Q: What does DFT (PBEsol) give for antiperovskite Ti3AlN?
A: The computed E_gap is 0.0 eV.

Task: estimate the HSE12 result for HNiTe2 [Pmn21, No. 31].
Answer: mean density of states in a window of roughly ±0.2 eV centred on E_F 0.120 states/eV per atom

Q: What does r2SCAN meta-GGA give for NaCdVO4 [Cmcm, No. 63]?
A: The largest local magnetic moment (spin contribution) is 0.000 Bohr magnetons.

Q: What does rVV10 give for SnMoSSe3 [Pm]?
A: The ΔE_f is -0.4 eV per atom.

Q: What does DFT-LDA give for NaAu3VTe4 [P-43m, No. 215] (remark: doubtful: it includes the strain energy of another functional's geometry)?
A: The ΔE_f is -0.2 eV per atom.

Q: What does DFT-LDA give for TiTaIrNi5 [Pmm2, No. 25] (-1.5% equibiaxial strain in (010)) (remark: doubtful: the average over energy may be far from the value at the Fermi level itself, and can even change the other way)?
A: The mean density of states in a window of roughly ±0.2 eV centred on E_F is 0.371 states/eV per atom.

Q: What does r2SCAN meta-GGA give for ordered WSi1.5Ge0.5 [Amm2, No. 38]?
A: The cell length a is 4.585 angstrom, the cell parameter along the b axis is 4.585 angstrom, the cell length c is 7.896 angstrom, the crystal density is 10.50 g/cm^3, the ⟨d_NN⟩ is 2.604 angstrom and the d_min(Ge–first shell) is 2.615 angstrom.

Task: estimate the PBEsol+DMFT result for IrCo2GeSi2 [Amm2, No. 38].
Answer: largest long-lived d-shell local moment in the paramagnetic state 0.204 Bohr magnetons, maximum instantaneous local moment of a d shell 1.346 Bohr magnetons and m*/m_band 1.323

Task: estimate the DFT (PBEsol) result for Li2SiO3 [Cmc21] (+1.2% uniaxial strain along [010]).
Answer: strain energy E_s 0.372 meV/atom and tension-positive uniaxial stress 1.318 GPa

Q: What does GAM give for Ba2OTe [P4/nmm, No. 129] (-1% equibiaxial strain in (001))?
A: The computed smallest direct gap is 1.947 eV.
Experimentally, unstrained Ba2OTe (P4/nmm) has a band gap of 2.93 eV (single crystal, optical absorption edge).

Task: estimate the TASK result for Y2ScInN4 [Pmm2].
Answer: computed smallest direct gap 1.688 eV

Q: What does PET-OMAD-S (machine-learned potential) give for ordered LaAs0.5Sb0.5 [Imma, No. 74]?
A: The Hill shear modulus is 13.21 GPa, the E_VRH is 37.05 GPa, the maximum phonon frequency at Γ (simulation cell) is 144.5 1/cm, the energy per atom referenced to the R-3m atomic arrangement is 20.44 meV/atom, the Hill-averaged Poisson ratio is 0.402 and the isotropic aggregate V_P is 3.595 km s⁻¹.